Calculated properties

| Formula | Symmetry | Case | Method | Remark | Volume per atom [Å3/atom] | experiment |
|---|---|---|---|---|---|---|
| NbMoS2Se2 | P3m1 | -3.6% biaxial strain in the (0001) plane | GFN1-xTB (tight binding) | doubtful: it relaxed to a cell whose proportions differ from the given one's by over 8% | 17 | - |
| O₃PbZr | I4/m, no. 87 | - | GGA-PBE | - | 18 | O3PbZr (Pbam): volume = 14.27 Å³/atom (100 K, diffraction) |
| CaCdI₄ | C2/m, no. 12 | - | PET-OMat-S+D3(BJ) (machine-learned potential) | - | 38 | - |
| C | R3̄m, no. 166 | initialized in form 2 of R3̄m | DFT-LDA | - | 9 | C (Fd-3m): volume = 5.67 Å³/atom (diffraction) |
| TiW₄ | R3̄m, no. 166 | - | PET-OMat-S (machine-learned potential) | - | 16 | - |
| BaNiSe₂ | R3̄m, no. 166 | under biaxial strain of -1% in the (0001) plane | SevenNet-l3i5 (machine-learned potential) | - | 24 | - |
| ClCr₂P | P4mm, no. 99 | - | DFT-LDA | doubtful: the cell isn't fully relaxed | 16 | - |
| B1 CdTe | - | - | r²SCAN | - | 28 | CdTe (F-43m): volume = 34.01 Å³/atom (diffraction) |